Computed values

Q: What does GGA-PBEsol give for Co$_8$CN$_3$ [#12]?
A: The volume is 8.8 Å³ per atom.

Q: What does GGA-PBEsol give for Rb$_2$N$_3$I [#127]?
A: The volume is 25.7 Å³ per atom.

Task: estimate the r2SCAN meta-GGA result for CrCoGe [Cmcm].
Answer: volume 12.6 Å³ per atom
In experiments on CrCoGe (P63/mmc), the volume is 12.43 Å³/atom (300 K, diffraction).

Task: estimate the MACE-MPA-0 (machine-learned potential) result for Sr$_4$SiGeO$_8$ [#22].
Answer: volume 16.2 Å³ per atom

Task: estimate the GGA-PBEsol result for U$_2$Cu$_4$As$_5$ [#139].
Answer: volume 16.8 Å³ per atom

Q: What does r2SCAN meta-GGA give for Cs$_2$Mg$_2$KTlTe$_4$ [#8]?
A: The volume is 42.0 Å³ per atom.

Q: What does GGA-PBEsol give for Cs$_2$UO$_4$ [#139]?
A: The volume is 20.2 Å³ per atom.

Task: estimate the GGA-PBEsol result for Ag$_8$Au$_2$Sn$_2$Bi$_3$Sb [#42].
Answer: volume 20.7 Å³ per atom

Task: estimate the r2SCAN meta-GGA result for Hf$_2$InB$_2$ [#65].
Answer: volume 14.8 Å³ per atom

Q: What does PET-OMat-S (machine-learned potential) give for Co$_2$Pt$_2$Ni$_3$ [#139]?
A: The volume is 12.4 Å³ per atom.

Task: estimate the MACE-MPA-0 (machine-learned potential) result for Ta3NbRu6 [Amm2].
Answer: volume 15.8 Å³ per atom

Q: What does r2SCAN meta-GGA give for Nb$_6$Mo$_5$Ti [#71]?
A: The volume is 16.8 Å³ per atom.